LaIr2InN [Cmcm] / DFT (r2SCAN) / magnetic moment: 0.00 μB per atom
orthorhombic LaYO3 [Pnma] / an estimate of Ce³⁺'s light (r²SCAN+U ΔSCF and a learned potential's force constants, scaled to measurement) / estimated photon energy of 5d → 4f emission from trivalent cerium: 3.46 eV